DFT results

Mg2ZnO3 (space group P21/m, No. 11) | HSE06 | calculated smallest direct gap 4.518 eV | hole mass (harmonic mean over directions) 1.246 m_e
Ga7AlTe2Se6 (space group P3m1, No. 156), external pressure of 6 GPa | r2SCAN0 | calculated smallest direct gap 2.640 eV
Pb4SSeTe2 (space group Imma, No. 74), [010], [001] shear strain component = +4.5% | HSE06 | calculated smallest direct gap 0.753 eV
Ga2Te5 (space group I4/m, No. 87), [001], [100] shear strain component = +3.38% | HSE06 | calculated smallest direct gap 1.688 eV | energy relative to the unstrained cell 1.628 meV/atom | shear stress 0.475 GPa [experiment: Ga2Te5 (I4/m): smallest direct gap = 1.36 eV (film, optical absorption corrected for scattering)]
B1 YN, ε_biax = +1.6% in the (110) plane, all other strains zero | QSGW | calculated smallest direct gap 1.907 eV [experiment: unstrained YN (Fm-3m): smallest direct gap = 1.45 eV (powder, optical absorption edge)]
YTaN2O (space group P21/c, No. 14) | HSE06 | calculated smallest direct gap 3.002 eV [experiment: YTaN2O (alloy, Pnma): band gap = 2.1 eV (diffuse reflectance)]
ST12 Ge, ε_biax = +1% in the (001) plane, all other strains zero | r2SCAN+rVV10 | calculated smallest direct gap 0.665 eV
Hg2Be4S3Se3 (space group P3m1) | HSE06 | calculated smallest direct gap 2.026 eV | hole mass (harmonic mean over directions) 0.695 m_e
MgAlInGeO6 (space group R3, No. 146) | PBE0 | calculated smallest direct gap 5.844 eV
K3NaAu2As2 (space group Pm, No. 6), external pressure of 4 GPa | HSE06 | calculated smallest direct gap 1.516 eV
TiPt2S3Se3 (space group R3, No. 146) | B1WC | calculated smallest direct gap 1.766 eV
K2Ca2SbBi (space group P4mm, No. 99) | LDA | calculated smallest direct gap 1.449 eV